MEAM (force field) run on Fe7Co (space group Fm-3m) finished: mixing energy relative to Fe and Co in the Fm-3m structure = -50.14 meV/atom, Poisson's ratio (Voigt–Reuss–Hill average) = 0.371
PBEsol run on SrRu2GeP (space group I4mm), neutral Ge self-interstitial, supercell size: 25 atoms, reference: pure elements finished: formation energy E_f = 3.25 eV
r2SCAN+rVV10 run on Pt4Cu2Al9 (space group P-1), Ag dopant on a Cu site, 1 out of 4 finished: mean density of states in a window of roughly ±0.4 eV centred on E_F = 0.201 states/eV per atom
HSE06 run on Hf2TiN3 (space group P21/m), (100) surface, 10.8 Å film finished: calculated energy band gap = 0.00 eV
r2SCAN run on diiron silicide (Fe2Si) (space group P-62m) finished: mean density of states in a window of roughly ±0.4 eV centred on E_F = 0.449 states/eV per atom, electron spin polarization in an energy window around E_F = -63.71 %, largest atomic spin magnetic moment = 2.580 Bohr magnetons
AM05 run on CsGaSe2 (space group C2), neutral Ga vacancy defect (site 2 of 2), supercell size: 32 atoms finished: net spin magnetisation per cell = 1 Bohr magnetons, largest atomic spin magnetic moment = 0.253 Bohr magnetons
r2SCAN run on Mn4C (space group Pm-3m) finished: lattice constant a = 3.942 Å, crystallographic density D_x = 6.285 g/cm³, average nearest-neighbor distance ⟨d_NN⟩ = 2.134 Å, average distance from C to its 6 nearest neighbors = 1.971 Å; vs measured: a = 3.873 Å (X-ray powder diffraction)
PET-OMat-S (machine-learned potential) run on Cu3Au-type Ni3In, Sc dopant on a Ni site, 1 out of 24 finished: energy of substitution = -0.98 eV